Calculated properties

- zinc-blende CuCl (F-43m): GFN1-xTB (tight binding) electron effective mass 0.41 m0 [lab value: electron mass 0.5 m_e (quoted handbook value)]
- ZnSnO2 (P21/m, No. 11): LDA electron effective mass 0.36 m0